| Crystal | Symmetry | Case | Method | Volume per atom [Å³ per atom] | measured |
|---|---|---|---|---|---|
| Ga3SeS2 | C2/m | - | PBE+D3(BJ) | 22.6 | - |
| cubic Zn$_{3}$Ta | Pm$\bar{3}$m, No. 221 | - | DFT-PBEsol | 14.5 | - |
| trigonal MoW$_{2}$HfN$_{4}$ | P$\bar{3}$m1, No. 164 | (10$\bar{1}$0) plane strained biaxially by +1.5% | MACE-MPA-0 (machine-learned potential) | 10.7 | - |
| HfZrC2 | R-3m | - | PET-OMAD-S (machine-learned potential) | 12.5 | - |
| tetragonal ZnMgO$_{2}$ | P$\bar{4}$m2, No. 115 | at 10 GPa | DFT (LDA) | 10.9 | - |
| cubic RuMoV$_{2}$ | Fm$\bar{3}$m, No. 225 | at 6 GPa | MACE-MPA-0 (machine-learned potential) | 13.8 | - |
| trigonal NbZrN$_{2}$ | P$\bar{3}$m1, No. 164 | - | PET-OMAD-S (machine-learned potential) | 11.1 | - |
| Hf2TiO6 | Immm | - | MACE-MPA-0 (machine-learned potential) | 10.4 | - |
| cochromite (Cr$_{2}$CoO$_{4}$) | - | - | DFT-PBEsol | 10.0 | volume = 10.34 Å³/atom (diffraction) |
| hexagonal MoHfN$_{2}$ | P$\bar{6}$m2, No. 187 | - | rev-vdW-DF2 | 12.6 | - |
| MgP2W2O10 | P1 | - | DFT-PBE | 12.8 | - |
| Ruddlesden-Popper SnSr$_{2}$O$_{4}$ | I4/mmm, No. 139 | (100) plane strained biaxially by +1% | DFT-PBEsol | 15.0 | - |
| CuMn2BiTe4 | Cm | +4.5% biaxial strain in the (010) plane | DFT-PBE | 34.1 | - |
| CuPt-ordered Ga$_{2}$PAs | R3m, No. 160 | +1.5% axial strain in the [11$\bar{2}$0] direction | MACE-MPA-0+D3(BJ) (machine-learned potential) | 21.6 | - |
| trigonal GaSbO$_{4}$ | P3$_{1}$21, No. 152 | - | SevenNet-l3i5 (machine-learned potential) | 16.4 | - |
| Ta3VSe10 | Amm2 | - | DFT-PBEsol | 31.3 | - |